Fe2CoNi [#123]; DFT (PBE); magnetization M: 1.83 μ_B/atom
β-cobalt (111) surface, 6.0-Å-thick slab; DFT (PBEsol); magnetization M: 1.66 μ_B/atom
LiFe6Ge4 [R-3m], (0001) surface, 12.7 Å film; DFT (PBE) (remark: not the ground state); magnetization M: 0.92 μ_B/atom
GdScO3 [Pnma], (100) surface, 11.5 Å film; DFT (r2SCAN); magnetization M: 1.40 μ_B/atom
hcp Ni [P63/mmc], (0001) surface, 6.0 Å film; DFT (r2SCAN); magnetization M: 0.80 μ_B/atom
Bh CoPt (11-20) surface [#187], 8.0-Å-thick slab; DFT-LDA; magnetization M: 1.13 μ_B/atom
EuAu5 [#191]; DFT (PBEsol); magnetization M: 1.16 μ_B/atom [lab value: net moment 1.17 μB/atom (at 2 K, by magnetisation measurements, on a single crystal)]
L12 Fe3Pt [Pm-3m]; DFT (PBEsol); magnetization M: 1.97 μ_B/atom [lab value: Fe0.75Pt0.25 (alloy, Fm-3m): saturation moment per atom 2.02 μB (experiment)]
Sr3ZrTiRuO9 [#156]; DFT (r2SCAN); magnetization M: 0.13 μ_B/atom
nickel oxide [#225]; DFT (PBEsol) (remark: doubtful: the k-mesh, or the interpolation on it, may be too coarse); magnetization M: 0.34 μ_B/atom
iron palladium [#166]; DFT-LDA; magnetization M: 1.58 μ_B/atom [lab value: Fe0.5Pd0.5 (alloy, Fm-3m): saturation moment per atom 1.586 μB]
cubic calcium ruthenium trioxide; DFT (r2SCAN); magnetization M: 0.41 μ_B/atom